Simulation summary

Er4Ir7Ga6 in Im-3m
functional: r2SCAN meta-GGA
ρ_calc: 14.07 g/cm3
formation energy with respect to competing phases: -20 meV/atom
electronic DOS g(EF): 0.43 per eV per atom

α-silicon nitride
functional: r2SCAN meta-GGA
ρ_calc: 3.19 g/cm3
formation energy with respect to competing phases: -497 meV/atom
cohesive energy per atom: 6.02 eV per atom
observed: density = 3.2 g/cm³ (α, 300 K), cohesive energy = 3993.2 kJ/mol (α)

ditungsten pentoxide (W₂O₅) in P1̄
functional: r2SCAN meta-GGA
ρ_calc: 9.14 g/cm3
cohesive energy per atom: 6.52 eV per atom
electronic DOS g(EF): 0.177 per eV per atom

LiHf₃Re₂ in P3̄m1
functional: r2SCAN meta-GGA
ρ_calc: 14.54 g/cm3
formation energy with respect to competing phases: 33 meV/atom
cohesive energy per atom: 6.18 eV per atom
electronic DOS g(EF): 0.58 per eV per atom

Ti3P-type Ta₃Si
functional: r2SCAN meta-GGA
ρ_calc: 14.12 g/cm3
formation energy with respect to competing phases: -22 meV/atom
cohesive energy per atom: 7.62 eV per atom
electronic DOS g(EF): 0.49 per eV per atom
observed: density = 14.11 g/cm³ (PTi3 type)

Mn₃Fe₃Co₂Ni₄ in P4mm
functional: r2SCAN meta-GGA
ρ_calc: 7.93 g/cm3
formation energy with respect to competing phases: 56 meV/atom
cohesive energy per atom: 4.50 eV per atom
electronic DOS g(EF): 0.78 per eV per atom

Li₂TaIr₄Al in P4/mmm
functional: DFT (PBEsol)
ρ_calc: 15.41 g/cm3
formation energy with respect to competing phases: 17 meV/atom
electronic DOS g(EF): 0.32 per eV per atom

Ni4Be2Zn in I4mm
functional: DFT (PBEsol)
ρ_calc: 7.81 g/cm3
formation energy with respect to competing phases: 5 meV/atom
electronic DOS g(EF): 0.40 per eV per atom

Ba5As3Br in P63/mcm
functional: r2SCAN+rVV10
ρ_calc: 5.31 g/cm3
formation energy with respect to competing phases: 46 meV/atom
cohesive energy per atom: 4.00 eV per atom

Sc₃GaO in Pm3̄m
functional: r2SCAN meta-GGA
ρ_calc: 4.49 g/cm3
formation energy with respect to competing phases: -27 meV/atom
cohesive energy per atom: 5.19 eV per atom
electronic DOS g(EF): 0.58 per eV per atom

TiWB₃ in Cmcm
functional: r2SCAN meta-GGA
ρ_calc: 9.51 g/cm3
formation energy with respect to competing phases: 2 meV/atom
cohesive energy per atom: 7.06 eV per atom
electronic DOS g(EF): 0.25 per eV per atom

Sc₂B₂O in R3̄m
functional: r2SCAN meta-GGA
ρ_calc: 4.07 g/cm3
formation energy with respect to competing phases: -46 meV/atom
cohesive energy per atom: 6.53 eV per atom
electronic DOS g(EF): 0.25 per eV per atom

Zr5Si3O in P63/mcm
functional: r2SCAN meta-GGA
ρ_calc: 6.10 g/cm3
formation energy with respect to competing phases: 7 meV/atom
cohesive energy per atom: 6.42 eV per atom
electronic DOS g(EF): 0.45 per eV per atom

MgPdP in F4̄3m
functional: r2SCAN meta-GGA
ρ_calc: 5.31 g/cm3
formation energy with respect to competing phases: 144 meV/atom
cohesive energy per atom: 3.63 eV per atom
electronic DOS g(EF): 0.51 per eV per atom

Hf₂Ni in I4/mcm
functional: DFT (PBEsol)
ρ_calc: 13.33 g/cm3
formation energy with respect to competing phases: -5 meV/atom
electronic DOS g(EF): 0.94 per eV per atom

niobium mononitride (NbN) in I4₁md
functional: r2SCAN meta-GGA
ρ_calc: 8.17 g/cm3
cohesive energy per atom: 6.91 eV per atom
observed: NbN (NaCl type, Fm-3m): cohesive energy = 7.405 eV per atom; NbN (fcc, Fm-3m): density = 8.4 g/cm³ (298 K)

BeGa₅SiBAs₈ in P4̄2m
functional: r2SCAN meta-GGA
ρ_calc: 5.05 g/cm3
formation energy with respect to competing phases: 64 meV/atom
cohesive energy per atom: 3.55 eV per atom

mullite-type Bi₂Ga₄O₉
functional: r2SCAN meta-GGA
ρ_calc: 7.14 g/cm3
formation energy with respect to competing phases: -21 meV/atom
cohesive energy per atom: 4.61 eV per atom

DyScP2 in R-3m
functional: r2SCAN meta-GGA
ρ_calc: 5.39 g/cm3
formation energy with respect to competing phases: 17 meV/atom
electronic DOS g(EF): 0.09 per eV per atom

Hf₃NbN in Pm3̄m
functional: r2SCAN meta-GGA
ρ_calc: 12.14 g/cm3
cohesive energy per atom: 6.84 eV per atom
electronic DOS g(EF): 0.512 per eV per atom

BiInHf₂O₈ in P2
functional: r2SCAN meta-GGA
ρ_calc: 8.84 g/cm3

B4 zinc(II) oxide
functional: r2SCAN meta-GGA
ρ_calc: 5.72 g/cm3
cohesive energy per atom: 3.79 eV per atom
observed: density = 5.675 g/cm³ (zincite, 298 K, theoretical, from X-ray diffraction), cohesive energy = 3.76 eV per atom (wurtzite)

CoNi₃Si₈ in P4/mmm
functional: r2SCAN meta-GGA
ρ_calc: 4.99 g/cm3
formation energy with respect to competing phases: 6 meV/atom
cohesive energy per atom: 5.07 eV per atom
electronic DOS g(EF): 0.14 per eV per atom

scandium(III) oxide (Sc₂O₃) in R3̄c
functional: r2SCAN meta-GGA
ρ_calc: 3.92 g/cm3
formation energy with respect to competing phases: 37 meV/atom
cohesive energy per atom: 7.14 eV per atom
observed: Sc2O3 (Ia-3): density = 3.86 g/cm³ (calculated theoretical (pore-free) density), cohesive energy = 7.03 eV per atom (with the zero-point motion left in, extrapolated to 0 K, from enthalpies of formation and atomisation)